DFT results

PBEsol+DMFT predicts that tetragonal HfNb2WN2 [P4mm, no. 99] has a max. long-lived d moment (PM state) of 0.158 μB and a maximum equal-time d-shell moment of 1.729 μB.
PBEsol gives the (010) surface plane of monoclinic SrH2PbO2Br2 [Cm, no. 8] (8.1 Å film) a calculated smallest direct gap of 3.286 eV.
HSE06 predicts that Ti_In in rhombohedral HgInAsSe [R3m, no. 160] (1 in 7) (remark: doubtful) has a calculated max. energy gap near EF of 0.312 eV.
PBEsol predicts that V_Mg (q = 0) (next to 1 Al, 10 Mg and 1 Sn) in trigonal Mg14AlSn [P312, no. 149] (48-atom cell, from the pure elements) has an E_form of 0.7 eV.
HSEsol gives a two-dimensional structure of monoclinic WMoSTe3 [P21/m, no. 11] (1 layer) a calculated smallest direct gap of 1.603 eV.
HSE06 predicts that Te substituting for Sn in Ca2SnO4 [Pbam] (1 in 8) has an a of 5.744 angstrom, a lattice parameter b of 9.762 angstrom, a c of 3.277 angstrom, a mean dopant–neighbour distance over the 6 closest atoms of 2.190 angstrom and a lattice volume change on a per-atom basis of 0.847 %.
PBEsol+DMFT predicts that Zr substituting for Mn in MnGaGe [P4/nmm] (1 in 8) has a max. long-lived d moment (PM state) of 2.673 μB and a maximum equal-time d-shell moment of 3.069 μB.
PBEsol gives tetragonal Sr2Pt4NiGe3 [P-4m2, no. 115] a bulk modulus B0 of 120 GPa.
HISS predicts that Ni_i (q = 0) in 6H-Ba3CaRu2O9 (30-atom cell) (remark: not the ground state) has a calculated max. energy gap near EF of 2.673 eV, a calculated gap between the highest occupied and lowest unoccupied levels of 2.673 eV, a net magnetic moment of the simulation cell (spin only) of 6 μB and a maximum local spin moment of 1.759 μB.
r2SCAN+rVV10 gives Sb_P in monoclinic K2P2O5F2 [C2/c, no. 15] (1 in 8) a calculated max. energy gap near EF of 3.827 eV and a calculated gap between the highest occupied and lowest unoccupied levels of 3.827 eV.
PBEsol gives a (111) thin film of Pd2Ni6N (about 8 Å thick (on the ordered crystal's own axes), with Cu for the outermost Ni) a total magnetic moment per atom of 0.1 Bohr magnetons per atom.
PBEsol gives the (100) surface plane of tetragonal HfPd5Cu2 [I4/mmm, no. 139] (6.0 Å film) a work function Φ of 4.8 eV.
PBEsol predicts that P_S (site 2 of 3) in rhombohedral Zn5S3Se2 [R3m, no. 160] (11.1% P) (remark: doubtful) has a net magnetic moment of the simulation cell (spin only) of 0.241 μB and a maximum local spin moment of 0.031 μB.
In experiments on HfTiO4 (orthorhombic alpha-PbO2 type, disordered, Pbcn), the formation enthalpy is -2034 kJ/mol (powder, 298 K, oxide-melt solution calorimetry with tabulated oxide enthalpies). r²SCAN predicts that tetragonal hafnium titanate [I41md, no. 109] has a ΔHf of -3.5 eV/atom.
In experiments on KLiSe (P4/nmm), the volume is 24.62 Å³/atom (diffraction). r²SCAN gives tetragonal KLiSe [P4/nmm, no. 129] an average volume per atom of 24 Å^3/atom.
r²SCAN gives V8Ga4B3C [R3m] a mean density of states in a window of roughly ±0.4 eV centred on EF of 0.475 states/eV per atom and a ΔE_mix vs. R3m V2GaC and R3m V2GaB of -8.345 meV per atom.
AM05 predicts that In_Ge in tetragonal SrMn2Ge2 [I4/mmm, no. 139] (1 in 10) has a mean density of states in a window of roughly ±0.4 eV centred on EF of 0.808 states/eV per atom, a spin polarization near the Fermi level of -21.19 %, a net magnetic moment of the simulation cell (spin only) of 32.92 μB and a maximum local spin moment of 3.359 μB.
r²SCAN predicts that Mn substituting for Ga (site 1 of 2) in monoclinic Ga2S3 [Cc] (1 in 24) has an a of 11.29 angstrom, a lattice parameter b of 6.451 angstrom, a c of 7.056 angstrom, a mean dopant–neighbour distance over the 4 closest atoms of 2.350 angstrom and a lattice volume change on a per-atom basis of 0.161 %.
r²SCAN predicts that the (110) surface plane of tetragonal CoNiCu [P4mm, no. 99] (5.2 Å film) has a total magnetic moment per atom of 0.9 Bohr magnetons per atom.
r2SCAN+rVV10 gives trigonal Fr2RuF6 [P-3m1, no. 164] (remark: doubtful: the run may have ended in a false, metastable or unconverged electronic or spin state) a mean density of states in a window of roughly ±0.4 eV centred on EF of 0.340 states/eV per atom.
HISS+SOC predicts that orthorhombic Ru2NiCuAl4 [Pmmm, no. 47] has a calculated VBM–CBM gap of 0.0 eV.
r²SCAN predicts that cubic PdIn [P213, no. 198] has an a of 5.228 angstrom, a mass density of 10.28 g cm⁻³, an avg. NN distance rNN of 2.754 angstrom and a closest atom–atom distance of 2.754 angstrom.
r²SCAN gives the (11-20) surface plane of rhombohedral Ru3Rh3Co [R3m, no. 160] (6.6 Å film) a work function Φ of 4.4 eV.
HSE12s gives tetragonal tetraberyllium boride [P4/nmm, no. 129] a mean density of states in a window of roughly ±0.4 eV centred on EF of 0.071 states/eV per atom.
PBEsol gives the (11-20) surface plane of trigonal NiAuSnBi [P3m1, no. 156] (4.2 Å film) (remark: doubtful) a work function Φ of 4.1 eV.
r2SCAN+D3(BJ) gives a two-dimensional structure of monoclinic Zr2TaSe5Te [Cm, no. 8] (2 layers) a mean density of states in a window of roughly ±0.2 eV centred on EF of 0.357 states/eV per atom.
PBEsol gives monoclinic In6PAs5 [Cm, no. 8] a calculated VBM–CBM gap of 0.0 eV.
PBEsol predicts that tetragonal LiCd2GaS4 [I-42m, no. 121] has a static dielectric constant ε0 of 9.
PBEsol gives a neutral Sb vacancy (next to 2 Pd) in Ca2Pd3Sb4 [I4/mmm] (36-atom cell) a mean density of states in a window of roughly ±0.4 eV centred on EF of 0.429 states/eV per atom.
HSE06 gives V_Ni (q = 0) in orthorhombic La2YNi [Pnma, no. 62] (32-atom cell, from the pure elements) (remark: doubtful: it includes the strain energy of another functional's geometry) an E_form of 0.9 eV.
r²SCAN gives a (0001) thin film of dihafnium selenide (about 12 Å thick, with Ti for the outermost Hf) a mean density of states in a window of roughly ±0.2 eV centred on EF of 0.510 states/eV per atom, a spin polarization near the Fermi level of 41.86 % and a maximum local spin moment of 0.734 μB.
LDA predicts that a (110) film of MnBiO4 (about 8 Å thick (on the ordered crystal's own axes), with S for the outermost O) has a total magnetic moment per atom of 0.3 Bohr magnetons per atom.